First-principles data

Task: estimate the rMS-RPBEl result for alpha-diplatinum silicide.
Answer: volume 15 Å³/atom
When it is measured, the volume is 15.49 Å³/atom (diffraction).

Q: What does rVV10 give for ZrMoS4 (Pm)?
A: The volume is 20 Å³/atom.

Q: What does DFT-r2SCAN give for ordered SnS0.25Te0.75 (R-3m) (-1% axial strain in the [11-20] direction)?
A: The volume is 30 Å³/atom.

Task: estimate the DFT-HSE06 result for Hf3TaP4 (P3m1).
Answer: volume 17 Å³/atom

Q: What does r2SCAN+rVV10 give for Cs2NaAsBr2Cl4 (I4/mmm)?
A: The volume is 30 Å³/atom.

Q: What does SevenNet-0 (machine-learned potential) give for LaY4Si2O12 (C2/m)?
A: The volume is 13 Å³/atom.

Q: What does DFT-r2SCAN give for C49 zirconium disilicide (+1.5% axial strain in the [100] direction)?
A: The volume is 17 Å³/atom.
As measured, unstrained ZrSi2 (Cmcm) has a volume of 16.79 Å³/atom (diffraction).

Q: What does PET-OMAD-S (machine-learned potential) give for GaAl4N5 (I4/m) (+1.5% uniaxial strain along [001])?
A: The volume is 9 Å³/atom.

Task: estimate the DFT-PBEsol result for ordered In0.8Ga0.2As0.8Sb0.2 (R3m).
Answer: volume 28 Å³/atom

Task: estimate the PET-OMat-S (machine-learned potential) result for Cs3F2Br (P-3m1) (-3% (10-10) biaxial strain).
Answer: volume 34 Å³/atom

Task: estimate the DFT-PBEsol result for NbOsP (F-43m).
Answer: volume 17 Å³/atom

Task: estimate the DFT-PBEsol result for hcp indium (P63/mmc).
Answer: volume 26 Å³/atom
In the lab, In (I4/mmm) shows a volume of 26.02 Å³/atom (diffraction).

Task: estimate the DFT-r2SCAN result for CuCrO2 (Cmcm) (at 3 GPa).
Answer: volume 11 Å³/atom
In the lab, CuCrO2 (R-3m) at ambient pressure shows a volume of 10.91 Å³/atom (diffraction).

Q: What does DFT-PBEsol give for Sr2WO5 (C2/c) (+1.2% biaxial strain in the (001) plane)?
A: The volume is 15 Å³/atom.

Q: What does GFN1-xTB (tight binding) give for TiIr7 (Fm-3m) (-2% (001) biaxial strain)?
A: The volume is 15 Å³/atom.

Q: What does DFT-HSE06 give for In6P4SbAs (Cm)?
A: The volume is 28 Å³/atom.